Simulation summary

[HSE06+D3(BJ)] C₅H₅BO₄ (P2₁/c), +1.2% biaxial strain in the (001) plane: calculated minimum direct energy gap = 3.733 eV, hole conductivity effective mass (directional harmonic mean) = 2.677 m_e
[HSE06] Fe₂ZnAl (I4/mmm), spins alternating (110) planes: calculated band gap = 0.00 eV
[r²SCAN] Sc₆AsS₄ (Cmcm): ΔHf = -1.87 eV atom⁻¹
[PBEsol] Li₂ZnBr₂I₂ (P1), +2% uniaxial strain along [010], other dimensions held: electron band mass = 0.37 m_e
[PBEsol] Ni₇Cu₂ (C2/m), on the lattice of Pd7Cu2: DOS near EF (about ±0.2 eV) = 1.915 states/eV per atom, degree of spin polarisation around EF = -78.52 %, largest atomic spin magnetic moment = 0.682 μB
[r²SCAN] MgB₂GeO₆ (R3̄), at 2 GPa: calculated minimum direct energy gap = 5.587 eV
[BEEF-vdW] Pt2Sn3 (P21/m), +3% biaxial strain in the (010) plane, other dimensions held: DOS near EF (about ±0.2 eV) = 0.450 states/eV per atom, ΔE vs. the undeformed cell = 17.96 meV atom⁻¹, ⟨σ∥⟩ (tension positive) = 3.594 GPa
[r²SCAN] GeC₂P₄ (Pn3̄m): ΔHf = 1.45 eV atom⁻¹
[PBEsol+D3] In₃Au₂Sb₃P₂ (C2/m): DOS near EF (about ±0.2 eV) = 0.429 states/eV per atom
[MACE-MPA-0+D3(BJ) (machine-learned potential)] Bi₂Sb₄SeTe₈ (Cm): average volume per atom = 31.8 Å^3/atom
[WC] CaAuZn₂Ge (I4mm): ΔHf = -0.48 eV atom⁻¹
[HLE17] CdSnBi₂ (Fm3̄m): DOS near EF (about ±0.2 eV) = 0.556 states/eV per atom, mean carrier speed at the Fermi energy = 8.651 10⁵ m/s
[HSE06] Zr₃In₂Ga (P4/mmm), -2.25% uniaxial strain along [100], other dimensions held: calculated band gap = 0.00 eV
[HSE06] ordered ZnSe₀.₅Te₀.₅ (R3m), R3m order with 50% unlike pairs: lattice parameter a = 4.191 Å, c = 41.04 Å, crystal density = 5.382 g/cm³, average nearest-neighbor distance ⟨dNN⟩ = 2.518 Å
[PBEsol] cubic BaFeO3 (Pm-3m), +1.2% uniaxial strain along [111]: average volume per atom = 12.0 Å^3/atom [measured: unstrained BaFeO3 (R3m): volume = 13.08 Å³/atom (293 K, diffraction)]
[SevenNet-0 (machine-learned potential)] Zn3CuS4 (P-43m): bulk modulus B = 74 GPa
[PBEsol] Ru2AgCu4 (R3m), +1.5% biaxial strain in the (0001) plane: average volume per atom = 13.1 Å^3/atom
[MN15-L] InSbSSe₂ (P3m1): hole conductivity effective mass (directional harmonic mean) = 0.574 m_e
[revTPSS] VCdI4 (C2/m): largest atomic spin magnetic moment = 2.568 μB
[PBEsol] Sr2CdGeN (P21/m), -3% biaxial strain in the (001) plane, other dimensions held (remark: doubtful): ΔE vs. the undeformed cell = 17.74 meV atom⁻¹
[r2SCAN+D3(BJ)] TaSe₂ (Fmm2), +2% biaxial strain in the (010) plane: DOS near EF (about ±0.2 eV) = 0.809 states/eV per atom, mean carrier speed at the Fermi energy = 2.596 10⁵ m/s, ΔE vs. the undeformed cell = 12.00 meV atom⁻¹, ⟨σ∥⟩ (tension positive) = 4.137 GPa
[HSE06] Ta2Sn3S6Se4 (P3m1): DOS near EF (about ±0.4 eV) = 0.213 states/eV per atom
[r²SCAN] Ga₅AlP₅As (P3m1): ΔHf = -0.53 eV atom⁻¹
[SG4] Nb₄Ir₃Pt (P2/m), at 2.5 GPa: calculated band gap = 0.00 eV